Calculations on monoclinic AlSbO3S [C2] with r2SCAN+rVV10 yield an E_f of -1.99 eV atom⁻¹. With DFT-r2SCAN, we obtain for L21 GaFeCo2 a stabilisation energy of spiral magnetic order with respect to the lowest-energy collinear order of 0.0 meV per magnetic atom, a share of the cost of twisting the spins removed by exchange frustration of 5 %, a deviation from collinearity of the nearest mutually rotated spins in the spin spiral of 0.00 ° and a magnitude of the spin-spiral wave vector q of 0 ° per nm. With r2SCAN+D4, we obtain for Zn3Ge2Sb4 [P-43m] a theoretical density of 5.67 g/cm^3 and a total density of states (TDOS) at E_F of 0.149 per eV per atom. With DFT-r2SCAN, we obtain for triclinic MoCrSc2N4 [P1] a shear modulus μ of 163 GPa and a modulus of elasticity of 398 GPa. With r2SCANh, we obtain for tialite (TiAl2O5) a computed minimum direct energy gap of 4.70 eV, a theoretical density of 3.75 g/cm^3 and an energy relative to the most stable decomposition products of 24 meV atom⁻¹. When it is measured, the density is 3.68 g/cm³. With DFT-r2SCAN, we obtain for rhombohedral GaMn4Ge3 [R3] a bulk elastic modulus of 78 GPa. Calculations on orthorhombic ReHgO3 [Pmmm] with r2SCAN+rVV10 yield a volume per atom of 14.6 Å^3/atom. Calculations on monoclinic MoMnO4 [P2_1] with r2SCAN+U yield a volume per atom of 10.9 Å^3/atom. In the lab, MoMnO4 (C2/m) shows a volume of 14.23 Å³/atom (diffraction). Calculations on PrY2H6 [Immm] with r2SCANh (remark: 4f moments left out) yield a net magnetic moment μ of 0.00 μB per atom. With DFT-r2SCAN, we obtain for the (130) facet of tetragonal Mn4ThC4 [I4/m] an electron work function of 3.44 eV. With DFT-r2SCAN, we obtain for monoclinic Hf2ZnO5 [P2_1/c] a theoretical density of 9.04 g/cm^3, an energy relative to the most stable decomposition products of 77 meV atom⁻¹ and an atomization energy per atom of 6.73 eV atom⁻¹. With DD-r2SCANH, we obtain for akimotoite (MgSiO3) an excess of the smallest direct bandgap over the fundamental bandgap at the DD-r2SCANH level of 0.10 eV. Calculations on cubic CoMn3 [Pm-3m] (spin polarisation off) with DFT-r2SCAN yield an E_f of 0.47 eV atom⁻¹. Calculations on InN with DFT-r2SCAN yield a volume per atom of 15.6 Å^3/atom. When it is measured, the volume is 15.39 Å³/atom (diffraction). With DFT-r2SCAN, we obtain for triclinic V2Ti6MgLi3N12 [P-1] a largest local moment of 0.66 Bohr magnetons, a saturation magnetic polarisation J_s of 0.00 T, a Fermi-level spin polarization magnitude of 0.00 % and an energy gain of the FM state over the most stable alternative spin configuration of -39 meV per magnetic atom. Calculations on rhombohedral NbTi3As5 [R3m] with r2SCAN+rVV10 yield a theoretical density of 6.16 g/cm^3, an energy relative to the most stable decomposition products of 101 meV atom⁻¹, an atomization energy per atom of 4.92 eV atom⁻¹ and a total density of states (TDOS) at E_F of 0.57 per eV per atom. With DFT-r2SCAN, we obtain for hexagonal GaMn4Sb [P-6m2] a bulk elastic modulus of 77 GPa. Calculations on NbNi3Se5 [Pmn21] with r2SCAN+rVV10 yield a volume per atom of 17.6 Å^3/atom. With DFT-PBEsol, we obtain for the (021) facet of orthorhombic Rh5Ni2LaB2 [Cmmm] a specific surface energy of 2.01 J m⁻². With r2SCAN+rVV10, we obtain for RhSbTeO6 [P-31c] a net magnetic moment μ of 0.00 μB per atom. With DFT-r2SCAN, we obtain for the (001) facet of tetragonal Ti4O5 [I4/m] an electron work function of 2.01 eV. Calculations on hexagonal Ti2GeO2 [P6_3/mmc] with DFT-r2SCAN yield a volume per atom of 12.7 Å^3/atom. With DFT-r2SCAN, we obtain for La2In3N5 [Pmn21] an E_f of -0.67 eV atom⁻¹. With DFT-r2SCAN, we obtain for the (100) surface of Nb4W5Bi [P4/m] a specific surface energy of 1.70 J m⁻². Calculations on NbVSe6 [Pm] with r2SCAN+rVV10 yield an E_f of -0.69 eV atom⁻¹. Calculations on rhombohedral Ni3LaBa4O12 [R-3m] with DFT-r2SCAN yield an E_f of -2.17 eV atom⁻¹. With r2SCAN+rVV10, we obtain for monoclinic MoTaHfSe6 [C2] an E_f of -1.06 eV atom⁻¹. With r2SCAN+U+rVV10, we obtain for Bi2CuCoO6 [Cm] a largest local moment of 1.71 Bohr magnetons, a saturation magnetic polarisation J_s of 0.00 T and an energy gain of the FM state over the most stable alternative spin configuration of -1.8 meV per magnetic atom. With DFT-r2SCAN, we obtain for monoclinic Sc2CaSrO5 [C2/m] an E_f of -3.51 eV atom⁻¹. With DFT-r2SCAN, we obtain for tetragonal SnAg2Sc [P4/nmm] an E_f of -0.35 eV atom⁻¹. Calculations on orthorhombic Ta3N4 [Cmmm] with DFT-r2SCAN yield a computed electronic band gap of 0.00 eV. Calculations on the (221) surface of CsCl-type HfN [Pm-3m] (another cut) with DFT-r2SCAN (remark: perhaps lowered by a distortion) yield a specific surface energy of 0.09 J m⁻².